DFT results

With BLYP, we obtain for the point defect Pd$_{Ni}$ in γ′-NiFe$_3$N (1 in 8) an average DOS within approximately ±0.4 eV of the Fermi level of 1.169 states/eV per atom, a DOS spin polarization near E$_F$ of -37.03 %, a total spin magnetic moment of the cell of 51.66 μB and a largest single-site spin moment (m$_{max}$) of 2.039 μB.

Calculations on the point defect Se$_{Li}$ in ilmenite-type lithium niobate (1 in 8) with vdW-DF-cx yield a calculated widest band gap in the vicinity of the Fermi level of 1.960 eV and a calculated occupied-unoccupied gap of 0.000 eV. As measured, undoped LiNbO3 (R3c) has a band gap of 3.76 eV (powder, diffuse reflectance).

With r2SCAN meta-GGA, we obtain for the (10$\bar{1}$0) facet of YLi$_3$As$_2$ (P$\bar{3}$m1) (10.9 Å film) a calculated lowest direct band-gap energy E$_{dir}$ of 0.707 eV.

With PET-MAD-S 1.6 (machine-learned potential), we obtain for Sc6Te2Se (C2/m) a lowest zone-center optical phonon frequency (negative if imaginary) of 68.80 1/cm.

With r2SCAN+D3(BJ), we obtain for the (100) surface of Be4B (P4/nmm) (8.3 Å film) a surface formation energy of 2.54 J/m^2.

Calculations on an isolated sheet of Sn$_3$GeS$_4$Se$_4$ (Pm) (1 layer) with r2SCAN+D3(BJ) yield a conduction band minimum below the vacuum level of 5.42 eV.

Calculations on Ru3Al2B2 (Cmmm) with HSE06 hybrid DFT yield an average DOS within approximately ±0.2 eV of the Fermi level of 0.235 states/eV per atom.

Calculations on the point defect Sb$_{Te}$ (4-fold site) in Cs$_2$Te$_3$ (Immm) (1 in 21) with DFT-LDA (remark: doubtful: it includes the strain energy of another functional's geometry) yield an energy of substitution of 1.42 eV.

With DFT (PBEsol), we obtain for the point defect Cl$_{F}$ in NbRb$_2$F$_6$ (P$\bar{3}$m1) (1 in 18) an energy of substitution of 2.11 eV.

With AK13, we obtain for Sb substituting for Bi in In2PBi (I-42d) (1 in 8) a calculated occupied-unoccupied gap of 0.000 eV.

With r2SCAN meta-GGA, we obtain for the neutral point defect V$_{Si}$ (site 1 of 2) in Sn$_2$Si$_3$C$_2$Ge$_3$ (C2) (30-atom cell, from the pure elements) a ΔE$_f$ of 1.82 eV.

With HSE06+D3, we obtain for a sheet of TiSn3S3Se5 (Pm) (1 layer) a calculated energy gap of 0.89 eV.